First-principles data

Compound  Symmetry  Theory  Result  measured
BaRh6Ge4  P-6m2  r²SCAN  avg. Bader vol. (Ba) 21.5 Å3; avg. Bader vol. (Rh) 16.8 Å3; avg. Bader vol. (Ge) 13.7 Å3  -
intermetallic Ti2TaCo3  No. 74  r²SCAN  formation energy per atom -0.33 eV per atom  -
intermetallic YCu3Ga2  No. 194  r²SCAN  volume 16.0 Å³/atom  -
NaSc(SeO3)2  No. 62  r²SCAN  volume 14.3 Å³/atom  volume 14.24 Å³/atom (298 K, diffraction)
intermetallic Co3IrAl4  No. 123  r²SCAN  calculated band gap in the presence of spin-orbit coupling 0.00 eV  -
nickel indium phosphide Ni2InP  No. 59  r²SCAN  volume 14.4 Å³/atom  -
TlPu(CO3)2  No. 15  r²SCAN+U  magnitude of the Pu spin magnetic moment with spin-orbit coupling 4.30 μB  -
magnesium indium sulfide MgIn2S4  No. 166  r²SCAN+rVV10  average Mg Bader charge 1.70 e; average In Bader charge 1.32 e; average S Bader charge -1.08 e  -
NaPbMnCl6  C2  r²SCAN+U+rVV10  volume 25.9 Å³/atom  -
CsAm2Cl8  C2/m  r²SCAN+rVV10  density of states at the Fermi energy 0.63 per eV per atom  -
Mg3In4Bi  C2/m  r²SCAN  avg. Bader vol. (Mg) 8.9 Å3; avg. Bader vol. (In) 32.0 Å3; avg. Bader vol. (Bi) 42.4 Å3  -
C18H15Br2NO2  No. 7  r²SCAN+rVV10  electron effective mass along b 4.7 m_e; electron effective mass along a 9.9 m_e  -